First-principles data

Crystal & Symmetry & System & measured & Method & Remark & Result \\
\hline
Au1 B1 Ca1 & No. 187 & with the lattice vectors of CaIrB & - & r2SCAN meta-GGA & - & mean nearest-neighbour distance 2.400 Å; ⟨d⟩ from the Au site to its 3 NNs 2.066 Å \\
B1 Na1 Rh3 & No. 191 & - & - & PET-OMAD-S (machine-learned potential) & - & volume per atom 13.6 Å3/atom \\
Cr1 Si1 Te3 & No. 148 & - & - & optPBE-vdW & doubtful: it includes the strain energy of another functional's geometry & E_form -0.15 eV per atom \\
wurtzite ZnTe & P63mc & +4.5% uniaxial strain along [0001] & - & r2SCAN meta-GGA & - & mean ε_trans -0.835 % \\
In1 S3 Si1 & No. 162 & (0001) plane strained biaxially by +0.5% & - & r2SCAN+D3(BJ) & - & lowest zone-centre optic mode frequency (negative when imaginary) 57.89 cm⁻¹ \\
Bi1 Cd2 In1 & No. 123 & - & - & r2SCAN+D3(BJ)-ATM & - & volume per atom 25.5 Å3/atom \\
Ba3 Be1 N2 S1 & No. 123 & - & - & LAK & - & calculated E_g^dir 0.586 eV \\
O8 Pb2 Ti3 & No. 12 & (010) plane strained biaxially by +1.5% & - & r2SCAN meta-GGA & - & strain-induced change in total energy 2.580 meV/atom; mean in-plane normal stress in the tension-positive convention 1.956 GPa \\
Hg2GaAl & C2/m & - & - & rMS-RPBEl & doubtful & avg. Fermi velocity v_F 11.60 10⁵ m/s \\
F6 Mg1 Sn1 & No. 225 & - & - & r2SCAN+rVV10+SOC & - & volume per atom 15.1 Å3/atom \\
NbW3 & P42/mmc & - & - & PET-MAD-S 1.6 (machine-learned potential) & - & volume per atom 16.6 Å3/atom \\
Mo2 Nb4 Ti3 & No. 164 & - & - & r2SCAN meta-GGA & - & ρ_ph(300 K) in the ab plane 56.84 μΩ-cm; phonon contribution to the c-axis resistivity at room temperature 63.00 μΩ-cm; electron-phonon coupling strength λ 0.940; mean free path of electrons at room temperature 1.649 nm \\
Ba2 La1 Nb1 O6 & No. 12 & uniaxial [100] strain of -2% & - & HSE06 hybrid DFT & - & calculated band gap E_g 4.59 eV \\
O6 Ru2 Sr1 & No. 162 & - & - & SOGGA11 & - & volume per atom 14.6 Å3/atom \\
C1 Cr2 La1 Si2 & No. 123 & uniaxial [001] strain of +1% & - & r2SCAN meta-GGA & without LO-TO splitting & ω_max(Γ) 507 cm⁻¹ \\
C2 Hg1 N2 & No. 122 & - & volume = 20.90 Å³/atom (diffraction) & r2SCAN+rVV10 & - & volume per atom 19.6 Å3/atom \\
Cu1 Ir1 Zr1 & No. 63 & - & - & HSE06 hybrid DFT & - & bulk modulus K 182 GPa \\
F6 Pd1 Sr1 & No. 225 & (001) plane strained biaxially by +3% & - & r2SCAN meta-GGA & - & volume per atom 21.0 Å3/atom \\
Au5 Pd1 & No. 65 & - & - & DFT (PBEsol) & - & volume per atom 16.6 Å3/atom \\
wurtzite GaN & P63mc & -1.2% uniaxial strain along [1-100] & unstrained GaN (P63mc): volume = 11.52 Å³/atom (diffraction) & PET-OMat-S (machine-learned potential) & - & volume per atom 11.7 Å3/atom \\
B2 O6 Sn1 Ti1 & No. 148 & (11-20) plane strained biaxially by +0.8% & - & DFT (PBEsol) & - & strain-induced change in total energy 0.959 meV/atom; mean in-plane normal stress in the tension-positive convention 1.724 GPa \\
Al1 Sb1 & No. 136 & - & Al1 Sb1 (zincblende, F-43m): cohesive energy = 165 kcal/mol & AFQMC & - & atomization energy per atom 3.404 eV per atom \\
Sr2AsCl & R-3m & - & - & PBEsol+D3 & - & elastic stiffness constant C13 23.15 GPa; elastic stiffness constant C33 37.02 GPa; elastic stiffness constant C44 24.98 GPa; ν_VRH 0.240; longitudinal wave speed c_L in a polycrystal 3.878 km/s; transverse wave speed c_T in a polycrystalline solid 2.267 km/s \\
Nb1 W2 & No. 65 & - & - & OFR2 & - & calculated band gap E_g 0.00 eV \\